Calculated properties

compound & symmetry & case & theory & remark & result & expt. \\
\hline
rhombohedral H$_{2}$SnMoO$_{6}$ & #148 & - & HSE06@PBE & - & computed band gap 3.17 eV & - \\
TaAl & Cmmm & - & PET-OMat-S (machine-learned potential) & doubtful: it relaxed to a cell whose proportions differ from the given one's by over 8% & bulk modulus 152 GPa & - \\
monoclinic Pd$_{3}$IrPt$_{2}$Ge$_{3}$ & #6 & -3% biaxial strain in the (010) plane & DFT-r2SCAN & - & lattice constant a 6.164 Å; lattice constant b 3.908 Å; lattice constant c 6.168 Å; density 13.69 g/cm³; mean distance to the nearest neighbour 2.444 Å; shortest distance from Pd to its first shell of neighbours 2.377 Å & - \\
CaTiO3 & P4mm & - & DFT-PBEsol & doubtful: it relaxed to a cell whose proportions differ from the given one's by over 8% & volume 11.7 Å³/atom & CaTiO3 (Pnma): volume 11.18 Å³/atom (diffraction) \\